DFT results

6H-SiC [P6₃mc], +1.6% uniaxial deformation along [0001]; GLLB-SC; theoretical E_gap 3.27 eV; vs observed: unstrained SiC (6H, P63mc): band gap = 3.03 eV
rocksalt BaSe [Fm3̄m], at p = 8 GPa; B3PW91; theoretical E_gap 2.83 eV; vs observed: BaSe (NaCl type, Fm-3m) at ambient pressure: band gap = 3.42 eV (single crystal, 2 K, indirect, X conduction band to Gamma valence band)
wurtzite ZnS [P63mc], at 10 GPa; PBEsol; theoretical E_gap 2.61 eV; vs observed: ZnS (P63mc) at ambient pressure: band gap = 3.87 eV
rorisite (CaFCl) [P4/nmm], +3% biaxial strain in the (001) plane, other dimensions held; HSE06@PBE; theoretical E_gap 7.42 eV
half-Heusler ScPtSb; GW (G₀W₀@PBE); theoretical E_gap 0.82 eV
CuAu-ordered GaP₀.₅As₀.₅; GW (G₀W₀@PBE); theoretical E_gap 1.64 eV; vs observed: GaP0.5As0.5 (alloy, F-43m): band gap = 2.0 eV (300 K)
Na3YLu2S6 [C2/m]; HSE06@PBE; theoretical E_gap 3.30 eV
CaMg₂As₂ [P3̄m1], +0.75% equibiaxial strain in (0001); PBEsol+D3(BJ); theoretical E_gap 1.09 eV
GeC [R3̄m], +2% uniaxial deformation along [11̄00]; HSEsol; theoretical E_gap 1.07 eV
rocksalt MgS, +1.5% shear, axes [110] and [001]; HSE06@PBE; theoretical E_gap 3.83 eV
tetragonal ZrH₂, at p = 15 GPa; LDA; theoretical E_gap 0.00 eV
zincblende AlP [F4̄3m], -1.6% equibiaxial strain in (110); HSE06@PBE; theoretical E_gap 2.08 eV; vs observed: unstrained AlP (F-43m): band gap = 2.45 eV (300 K, indirect)
In₂GaN₃ [Immm]; AM05; theoretical E_gap 0.28 eV
rocksalt PbSe [Fm3̄m], under uniaxial strain of +3.6% in the [001] direction, other dimensions fixed; HSE06; theoretical E_gap 0.81 eV; vs observed: unstrained PbSe (NaCl type, Fm-3m): band gap = 0.26 eV (at L)
TiW₂Al [P4/mmm]; r2SCAN; theoretical E_gap 0.00 eV
hexagonal CdSe, at p = 1 GPa; LDA; theoretical E_gap 0.50 eV; vs observed: CdSe (hexagonal, P63mc) at ambient pressure: band gap = 1.74 eV
zincblende BN; HSE06; theoretical E_gap 5.80 eV; vs observed: band gap = 6.0 eV (cubic)
Zr₃CN₂ [I4/mmm]; WC; theoretical E_gap 0.00 eV
KTaO3 [Pm-3m]; GW (G₀W₀@LDA); theoretical E_gap 3.56 eV; vs observed: band gap = 3.4 eV
InP, -1.5% uniaxial deformation along [111]; SCAN; theoretical E_gap 0.97 eV; vs observed: unstrained InP (cubic (-43m), F-43m): band gap = 1.35 eV
ZnGeN₂ [R3̄m], -2.4% equibiaxial strain in (0001); PBEsol+D3; theoretical E_gap 1.03 eV; vs observed: unstrained ZnGeN2 (Pna21): band gap = 3.4 eV (photoluminescence)
Cs₂NaSbCl₆ double perovskite [Fm3̄m]; HSE06; theoretical E_gap 3.90 eV
rocksalt SrS [Fm3̄m]; PBE; theoretical E_gap 2.44 eV; vs observed: band gap = 4.3 eV (rock salt, indirect)
zincblende BeSe; GW (G₀W₀@PBE); theoretical E_gap 3.80 eV; vs observed: band gap = 4.0 eV